DFT results

At the rSCAN level, Ag3 Sb1 (Pmmn, orthorhombic) (remark: doubtful: it includes the strain energy of another functional's geometry) shows a formation energy from the elements of 0.04 eV per atom. Experimentally, it has a formation enthalpy of -0.5199 kJ/mol, or -0.001347 eV/atom (powder).
At the HSE06 level, Al2 Au1 Ti1 (P4/mmm, tetragonal) (remark: without LO-TO splitting) shows a highest optical phonon frequency at Γ of 353 cm⁻¹.
According to r2SCAN, S2 Se2 Ti1 Zn2 (Fmm2, orthorhombic) has a formation energy from the elements of -1.00 eV per atom.
At the LDA level, As1 In4 Sb3 (P-4m2, tetragonal) (remark: doubtful: it includes the strain energy of another functional's geometry) shows a formation energy from the elements of -0.09 eV per atom.
At the LDA level, Rb4KH5 (R-3m) (-2% biaxial strain in the (0001) plane) shows a volume of 23.0 A^3/atom.
At the LDA level, stannite Cu2HgSiTe4 (I-42m, tetragonal) (+3% biaxial strain in the (110) plane) shows a strain energy per atom of 15.30 meV/atom and an average in-plane normal stress (+ tensile, − compressive) of 2.952 GPa.
At the r2SCAN+D3(BJ) level, Al3 B1 N2 P2 (P3m1, trigonal) shows a formation energy from the elements of -0.80 eV per atom.
According to r2SCAN-L, Na2 Sb1 Se4 Tl1 (I-42m, tetragonal) (remark: doubtful) has a me* of 3.27 m₀.
At the r2SCAN+D3(BJ) level, AuAlTe2 (I-42d) shows a formation energy from the elements of -0.31 eV per atom.
According to ωB97X, NaBeP (P-6m2) has a volume of 17.6 A^3/atom.
At the SevenNet-0 (machine-learned potential) level, Pb1 Zr3 (Cmcm, orthorhombic) (remark: doubtful) shows a lowest zone-center optical phonon frequency (negative if imaginary) of 57.31 cm⁻¹.
According to PBEsol, As1 Na1 Se2 (R3m, rhombohedral) (remark: without LO-TO splitting) has a highest optical phonon frequency at Γ of 231 cm⁻¹.
According to r2SCAN, B1 Ba1 O3 P1 Sr2 (P6_3mc, hexagonal) has a volume of 20.1 A^3/atom.
According to SG4, Au1 Ru1 Zn1 Zr1 (Pmmm, orthorhombic) (on the lattice of ZrRuRhZn) has an electronic density of states near the Fermi level (within about 0.2 eV) of 0.728 states/eV per atom and a Fermi-surface average of vF of 3.335 10⁵ m/s.
At the HSE06 level, BeHgS2 (Cm) shows a calculated bandgap of 2.12 eV.
At the GLLB-SC level, Pb2SeS3 (Pm) shows a me* of 0.68 m₀.
According to PBEsol, Bf-TiB has an electron-phonon interaction constant lambda of 0.271 and an electron MFP at 300 K of 7.411 nm.
According to HSE06, Al1 Ca1 Ga1 Zn2 (I-4m2, tetragonal) has a volume of 19.3 A^3/atom.
According to PBEsol, NaLiO2 (P63/mmc) has a Debye temperature from elastic constants of 610.2 K.
According to DD-PBE0, RbKAuAs (Amm2) has a calculated bandgap of 1.74 eV.
At the r2SCAN+rVV10 level, Br2 Ga1 I1 (C2/m, monoclinic) (remark: doubtful) shows a hole effective mass (harmonic mean over directions) of 2.352 m₀.
At the r2SCAN level, ZrNbCGe (P-3m1) shows an electronic density of states near the Fermi level (within about 0.2 eV) of 0.369 states/eV per atom.
According to rVV10, Bi2 Ge2 S5 (R3m, rhombohedral) (remark: without LO-TO splitting) has a highest optical phonon frequency at Γ of 264 cm⁻¹.
According to r2SCAN-L, CaNiRuSi2 (I-4m2) has a volume of 16.0 A^3/atom.